Crystal, Space group, Case, observed, Functional, Remark, Result
BaSnSb2S6, P6_3/mmc, -, -, r2SCAN, -, volume 28 Å³/atom
GeS2, P4_2/nmc, spin polarization neglected, GeS2 (I-42d): volume = 22.88 Å³/atom (diffraction), r2SCAN+rVV10, -, volume 22 Å³/atom
MnSi2B2O8, P2_1/c, "double counting: following, bands: pbesol, kelvin: 600", -, "PBEsol+DMFT at 600 K, paramagnetic", -, DMFT band gap in the paramagnetic phase 6.4 eV; maximum persistent local magnetic moment along one axis in the paramagnetic state (DMFT) 4.90 μ_B; largest equal-time local moment along one axis in DMFT 4.91 μ_B
ZnAl3O5, C2/c, -, -, r2SCAN, -, volume 9 Å³/atom
Ba2AuSb, Fm-3m, -, -, DD-r2SCANH with spin-orbit coupling, -, "bandgap difference (lowest direct − fundamental, DD-r2SCANH) 0.15 eV"
Cs2K2LiInSn3, Cc, -, -, r2SCAN, -, ΔH_f -0.4 eV/atom
Ba3YN3, R3m, -, -, r2SCAN, the magnetic order is undecided, maximum local magnetic moment 0.09 μ_B; J_s 0.01 T; magnitude of the spin polarization at the Fermi level 68 %
VMo, Pm-3m, -, -, PBEsol, -, volume 14 Å³/atom
Ta2RhZn, R-3m, spin polarization neglected, -, r2SCAN, -, theoretical energy band gap 0.0 eV
Ba2Y2S5, P2_1/m, -, -, r2SCAN, -, ΔH_f -2.4 eV/atom
ZnAlGeN3, P21, -, -, r2SCAN, -, volume 11 Å³/atom
LuGa3O6, Pna21, -, -, r2SCAN+rVV10, -, ΔH_f -2.6 eV/atom
TaVWCrAgAl, Amm2, -, -, r2SCAN, -, volume 16 Å³/atom
Fe4Co4C, I4/mmm, -, -, r2SCAN, -, maximum local magnetic moment 3.24 μ_B; J_s 2.20 T; magnitude of the spin polarization at the Fermi level 55 %; magnetic energy difference ΔE = E_other − E_FM (lowest-energy other order) 209 meV per magnetic atom
RuWO4, P2_12_12, -, -, r2SCAN+rVV10, -, density 9.29 g cm⁻³; cohesive energy 6.28 eV/atom
Ba2NiPdO5, C2/m, -, -, r2SCAN+U, -, volume 15 Å³/atom